Mg2LaTe3F [P-6m2], +0.8% biaxial strain in the (0001) plane
functional: PET-MAD-S 1.6 (machine-learned potential)
energy relative to the unstrained cell: 1.395 meV/atom
mean in-plane stress, positive in tension: 1.079 GPa

Ta4O5S5 [P-1]
functional: DFT (PBEsol)
density: 4.915 g/cm³
mean distance to the nearest neighbour: 2.058 Å
lattice constant a: 5.618 Å
lattice constant b: 6.077 Å
lattice constant c: 10.01 Å
mean distance from the Ta site to its first shell of neighbours: 1.943 Å

δ2-MoN
functional: WC
volume: 9.9 Å³/atom
measured: MoN (P63mc): volume = 10.01 Å³/atom (diffraction)

ordered Ta0.8Nb0.2C [R-3m]
functional: LDA (VWN)
density of states within about 0.2 eV of the Fermi level: 0.355 states/eV per atom

ordered Hf0.5Ti0.5SiO4 [I-4m2]
functional: DFT (PBE)
remark: doubtful: it includes the strain energy of another functional's geometry
formation energy: -2.95 eV/atom

B2NP [P3m1], +1% biaxial strain in the (11-20) plane
functional: PET-MAD-S 1.6 (machine-learned potential)
remark: without LO-TO splitting
highest zone-center phonon: 979 cm-1

Fe3NiCr8O16 [P1]
functional: PBE+U
magnetic moment: 0.36 μB/atom

ordered Si0.5Ge0.5 [I-4m2], under biaxial strain of -2.4% in the (001) plane
functional: RPBE
volume: 21.9 Å³/atom

Ti2Si3C3Sn2 [R3m]
functional: SevenNet-0 (machine-learned potential)
lowest optical phonon at the zone centre (negative if imaginary): -70.67 cm⁻¹

SnSi2O6 [C222], under biaxial strain of +1.5% in the (100) plane
functional: MACE-MPA-0 (machine-learned potential)
volume: 16.8 Å³/atom

zinc-blende ZnSe [F-43m], -1% uniaxial strain along [111]
functional: DFT (PBEsol)
volume: 22.3 Å³/atom
measured: unstrained ZnSe (F-43m): volume = 22.76 Å³/atom (diffraction)

TlGeN2 [P6_3/mmc], P = 3 GPa
functional: DFT (PBEsol)
volume: 15.5 Å³/atom

GaSc3SeTe5, sheet
functional: DFT-LDA
remark: doubtful
density of states at the Fermi level: 0.294 states/eV per atom

ordered InGa0.5Al0.5O3 [Cm]
functional: DFT-LDA
electron effective mass: 0.23 m_e

ordered TiS1.75Se0.25 [P3m1]
functional: r²SCAN+D3(BJ)
formation energy: -1.54 eV/atom

ordered Mg2Sn0.5Si0.5O4 [P3m1], using the Mg4GeSiO8 cell parameters
functional: DFT (PBEsol)
electron effective mass: 0.43 m_e